Computed values

## K$_{2}$MgH$_{3}$F [Immm, #71]
PBEsol results
lowest optical phonon at the zone centre (negative if imaginary): 109.1 cm⁻¹

## ScNi$_{2}$Cu$_{4}$(101) slab [I4/mmm, #139], 3.7 Å thick
HSE06 results
remark: doubtful: it includes the strain energy of another functional's geometry
surface energy: 1.67 J/m²

## ordered ZnSe$_{0.125}$Te$_{0.875}$ [P3m1, #156]
r2SCAN results
lattice constant a: 4.277 Å
lattice constant c: 28.13 Å

## Zr3RuO [Cmcm]
r2SCAN results
bulk modulus: 167 GPa

## Zr$_{3}$Pt$_{2}$AuAl$_{3}$ [P31m, #157], Fe-on-Pt substitution, 1 of 6 replaced
r2SCAN results
substitution energy: 2.74 eV

## LaTiPO [P4/nmm, #129], Zr-on-La substitution, 1 of 8 replaced
PBEsol+DMFT results
largest lasting moment of a d shell in the paramagnet: 0.231 μB
largest instantaneous moment of a d shell: 1.623 μB

## CaCu$_{2}$AlS$_{4}$ [I-42m, #121], Ga-on-Al substitution, 1 of 4 replaced
AM05 results
remark: doubtful: it includes the strain energy of another functional's geometry
substitution energy: 0.79 eV

## Cd$_{3}$Zn$_{3}$SeTe$_{5}$ [P3m1, #156], neutral Cd on the Te site (site 5 of 5), 36 atoms per supercell
r2SCAN results
mean outward shift of the defect site's first shell of neighbours: -0.065 Å
largest shift of a host atom: 0.858 Å

## HfRh3Ge2 [P63/mmc]
PET-MAD-S 1.6 (machine-learned potential) results
shear modulus (Hill average): 68.10 GPa
Young's modulus (Hill average): 181.6 GPa
elastic constant C11: 282.3 GPa
elastic constant C12: 172.7 GPa
elastic constant C13: 113.4 GPa
elastic constant C33: 276.9 GPa

## La5Pt2 [C2/c], (001) surface, 7.2 Å film
PBEsol results
work function: 3.01 eV

## Ni5CuAl4 [P4/mmm], (110) surface, 8.1 Å film
MACE-MPA-0 (machine-learned potential) results
surface energy: 1.61 J/m²

## barium dysprosium niobate [Fm-3m, #225], Mo-on-Nb substitution, 1 of 4 replaced
PBEsol results
lattice constant a: 8.397 Å
mean distance from the doped site to its 6 nearest neighbours: 1.960 Å
change in volume per atom: -0.558 %

## Rb$_{3}$NiO$_{2}$ [P4$_{1}$2$_{1}$2, #92], neutral Rb-site vacancy (4-fold site), pure-element reservoirs, 24-atom supercell
PBEsol results
formation energy: 0.33 eV

## HfPd$_{2}$Cu(110) slab [P4/mmm, #123], 9.4 Å thick
PBEsol results
surface energy: 1.58 J/m²

## CaVB$_{4}$ [P6/mmm, #191]
LDA results
density of states within about 0.4 eV of the Fermi level: 0.339 states/eV per atom

## Pd2Au [I4/mmm], Cd substituting for Au, 1 in 9
rev-vdW-DF2 results
density of states within about 0.4 eV of the Fermi level: 1.169 states/eV per atom

## Sn$_{3}$Si$_{5}$CGe$_{7}$ [Cm, #8], neutral Si-site vacancy (site 3 of 5), 48 atoms per supercell
TM results
density of states within about 0.4 eV of the Fermi level: 0.175 states/eV per atom

## NaLiY$_{2}$F$_{8}$ [Cmcm, #63]
HSE06 results
lattice constant a: 10.50 Å
lattice constant b: 8.293 Å
lattice constant c: 7.045 Å
experiment: a = 10.383, b = 8.238, c = 6.995 Å (293 K, diffraction, on the paper's own axes)

## SrCa$_{3}$Zn [Cm, #8], neutral interstitial Sr, pure-element reservoirs, 30-atom supercell
HSE06 results
remark: doubtful: it includes the strain energy of another functional's geometry
formation energy: 1.27 eV

## Ag7AuGa2Sb [Cm]
r2SCAN results
formation energy: 0.02 eV per atom

## Ta$_{3}$InB$_{2}$ [P6$_{3}$/mmc, #194], neutral In-site vacancy, 36 atoms per supercell
r2SCAN+rVV10 results
density of states within about 0.4 eV of the Fermi level: 0.387 states/eV per atom

## TiNb$_{2}$Ru$_{6}$Al$_{3}$(001) slab [Immm, #71], 12.9 Å thick
PBEsol results
surface energy: 2.73 J/m²

## Zr$_{3}$Sn(001) slab [Cmcm, #63], 7.7 Å thick
MGGAC results
work function: 4.14 eV

## BeZn$_{2}$Se$_{2}$Te(11-20) slab [P3m1, #156], 8.0 Å thick
r2SCAN+D3(BJ) results
ionization energy: 5.85 eV

## Ta$_{4}$Nb$_{2}$MoWCo$_{4}$ [Amm2, #38]
r2SCAN results
density of states within about 0.4 eV of the Fermi level: 0.869 states/eV per atom
energy of mixing from Ta2NbMoCo2 and Ta2NbWCo2 in the Fmm2 structure: -0.300 meV/atom

## Hf2Sn2S5Se3 [P3m1], neutral S vacancy (site 5 of 5), 48-atom cell, from the pure elements
PBEsol results
remark: doubtful: it includes the strain energy of another functional's geometry
formation energy: 4.28 eV

## Mn$_{3}$Ga [P2$_{1}$/m, #11]
LDA results
remark: doubtful
density of states within about 0.4 eV of the Fermi level: 1.240 states/eV per atom
spin polarisation near the Fermi level: 2.68 %
largest spin moment on one atom: 1.687 μB
experiment: Mn3Ga (I4/mmm): ordered moment = 2 μB (powder, for Mn, neutron diffraction)

## SO3 [P21/c]
HISS results
calculated widest gap near the Fermi level: 8.660 eV
calculated gap between filled and empty levels: 8.660 eV

## ScTiSnN [P-3m1, #164], O-on-N substitution (next to 6 Ti), 1 of 8 replaced
HSEsol results
density of states within about 0.4 eV of the Fermi level: 0.367 states/eV per atom

## Sr$_{2}$SnF$_{8}$ [C2/m, #12], Ge-on-Sn substitution, 1 of 4 replaced
HSE06 results
calculated widest gap near the Fermi level: 6.981 eV
calculated gap between filled and empty levels: 6.981 eV

## U$_{4}$ReOsAl$_{6}$ [P-3m1, #164]
PBEsol results
density of states within about 0.4 eV of the Fermi level: 1.622 states/eV per atom
spin polarisation near the Fermi level: 40.97 %
largest spin moment on one atom: 1.814 μB

## La$_{3}$PtTe$_{2}$(100) slab [I4/mmm, #139], 6.7 Å thick
r2SCAN results
mean distance to the nearest neighbour: 2.992 Å
distance between the film's outermost nuclei: 4.730 Å
shortest distance between two atoms: 2.758 Å